r2SCAN+D3(BJ) predicts that a sheet of 3R-MoS2 [R3m] (3 layers) (remark: doubtful) has an electron affinity of 4.34 eV. In experiments on MoS2 (P63/mmc), the electron affinity is 4 eV.
PBEsol gives ordered CdIn0.5Ga1.5O4 [R-3m] a lattice constant a of 6.133 Å and a lattice constant c of 15.55 Å.
PBE+D3(BJ) gives LiNa2N3O6 [Imm2] (remark: doubtful: the cell and its end members may not have kept one structure) an energy of mixing from NaNO2 and LiNO2 in the Imm2 structure of 11.12 meV/atom.
rVV10 gives a 2D form of ordered HfS1.5Se0.5 [Cm] (2-layer) an electron affinity of 5.28 eV.
PBEsol predicts that a (10-10)-oriented film of AlN (aluminum nitride) (slab thickness of about 8 Å) has a computed band gap of 2.58 eV.
MACE-MPA-0+D3(BJ) (machine-learned potential) gives Sc2O3 (scandium oxide) [R-3c] a formation energy of -3.75 eV per atom. In experiments on Sc2O3 (Mn2O3 type, Ia-3), the formation enthalpy is -1908.6 kJ/mol, or -3.9563 eV/atom (298 K).
revPBE gives Rh3Cu2Pd [P-62m] a density of states within about 0.4 eV of the Fermi level of 1.460 states/eV per atom, a spin polarisation near the Fermi level of -12.17 % and a largest spin moment on one atom of 0.352 μB.
PBEsol predicts that a (100)-oriented film of ordered Hf0.5Ti0.5O2 (around 12 Å in thickness, indices relative to the ordered structure's axes, outermost O exchanged for Te) has an ionization potential of 5.14 eV.
r²SCAN predicts that the (100) surface of D023 ZrAl3 [I4/mmm] (10.0 Å film) (remark: doubtful: it includes the strain energy of another functional's geometry) has a surface energy of 1.81 J/m².
BLYP gives MoN (molybdenum nitride) [P63/mmc] a density of states within about 0.4 eV of the Fermi level of 0.424 states/eV per atom.
TPSS predicts that ordered Cs0.5K0.5CdCl3 [Fm-3m] (remark: doubtful: it includes the strain energy of another functional's geometry) has an energy of mixing from CsCdCl3 and KCdCl3 in the Pm-3m structure of 0.791 meV/atom.
PBEsol predicts that the (111) surface of diamond (C) (hydrogen-terminated film, 12.4 Å thick) has an ionization potential of 3.32 eV.
PBE gives the (001) scheelite WCaO4 surface (8.6 Å thick layer) a mean distance to the nearest neighbour of 1.906 Å, a distance between the film's outermost nuclei of 7.662 Å and a shortest distance between two atoms of 1.783 Å.
PBEsol gives P substituting for O (PO) (2-fold site) in BiSi2NbO8 [I-4m2] (1/24 substitution) a substitution energy of 6.51 eV.
r²SCAN predicts that a neutral H interstitial (H_i) in L12-ordered Ni3Co (32-atom simulation cell, Ni-rich chemical potentials) has a formation energy of 0.23 eV.
PET-MAD-S 1.6+D3(BJ) (machine-learned potential) gives Ge2Hf3SiN8 [Pm] a shear modulus (Hill average) of 33.45 GPa, a Young's modulus (Hill average) of 93.67 GPa, a highest zone-centre vibration of the computed cell of 977.3 cm⁻¹, a Poisson's ratio (Hill average) of 0.400, a longitudinal speed of sound in a polycrystal of 5.359 km/s and a transverse speed of sound in a polycrystal of 2.188 km/s.
HSEsol predicts that Te substituting for Se (TeSe) in ZrSSe [Imma] (1/8 substitution) has a computed widest gap near the Fermi level of 0.484 eV and a computed gap between filled and empty levels of 0.484 eV. Experiment gives undoped ZrSSe (alloy, P-3m1) a band gap of 1.32 eV (optical absorption).
r²SCAN predicts that a neutral As-on-Rh antisite defect (AsRh) in CeRhAs (cerium rhodium arsenide) [Pnma] (supercell size: 24 atoms) has a computed gap between filled and empty levels of 0.038 eV.
HSEsol predicts that a neutral Se-on-Pb antisite defect (SePb) (site 3 of 3) in Pb5Sn3Se8 (lead tin selenide) [P2/m] (supercell size: 32 atoms) has a largest spin moment on one atom of 0.584 μB.
PET-OMat-S (machine-learned potential) predicts that the (010) W3Ge2Si4 surface [Fmm2] (6.9 Å thick layer) has a surface energy of 1.67 J/m².
r²SCAN gives Ti substituting for Nb (TiNb) in Ta2NbC3 (tantalum niobium carbide) [P-3m1] (1/4 substitution) a density of states within about 0.4 eV of the Fermi level of 0.316 states/eV per atom.
r²SCAN gives the (110) surface of ThCoGa4 [Cmcm] (11.9 Å film) a density of states within about 0.2 eV of the Fermi level of 0.453 states/eV per atom.
bond-order (force field) gives ordered CdTe0.25Se0.75 [P-43m] an elastic Debye temperature of 181.6 K.
PBEsol gives a (110)-oriented film of NiPt intermetallic (thickness ≈ 8 Å, indexed as {100} in the underlying cubic cell, Cu substituted for the outermost Pt) a work function of 4.39 eV.
PBE+D3(BJ) gives PtHfSSe3 [Pm] a lowest optical phonon at the zone centre (negative if imaginary) of 71.46 cm⁻¹.
r²SCAN gives Zn substituting for Al (ZnAl) in ThAl4C4 (thorium aluminum carbide) [I4/m] (1/12 substitution) a lattice constant a of 8.227 Å, a lattice constant c of 3.345 Å, a mean distance from the doped site to its 4 nearest neighbours of 2.125 Å and a change in volume per atom of 0.480 %.
r²SCAN gives a neutral Ni-on-Ti antisite defect (NiTi) (site 2 of 2) in Ti2CoNiSi2 (titanium cobalt nickel silicide) [Pmn21] (supercell size: 24 atoms) (remark: doubtful: the average over energy may be far from the value at the Fermi level itself, and can even change the other way) a density of states within about 0.4 eV of the Fermi level of 0.730 states/eV per atom.
PBEsol predicts that GaBAsSb [R3m] has a lattice constant a of 3.843 Å, a lattice constant c of 19.10 Å, a density of 5.653 g/cm³, a mean distance to the nearest neighbour of 2.223 Å and a shortest distance between two atoms of 2.077 Å.
PBE gives the (11-20) Ga2NP surface [P3m1] (3.6 Å thick layer) an ionization potential of 5.43 eV.
r²SCAN gives a 2D form of ordered CrICl0.5Br1.5 a mean distance to the nearest neighbour of 2.513 Å, a height between the outermost atoms of 3.116 Å, a lattice constant a of 6.610 Å, a lattice constant b of 11.17 Å, a mean distance from Cl to its 2 nearest neighbours of 2.374 Å and a mean distance from I to its 2 nearest neighbours of 2.712 Å.
PBE predicts that P substituting for S (PS) (next to 3 Hf) in ordered Hf0.5Zr0.5S2 [P-3m1] (biaxial ε∥ = +1.5% on (0001), doping level 1/16) (remark: doubtful) has a net spin moment of the cell of 0.307 μB and a largest spin moment on one atom of 0.151 μB.
PBE gives the (101) L10 FeNi surface (8.2 Å thick layer) a surface energy of 2.14 J/m².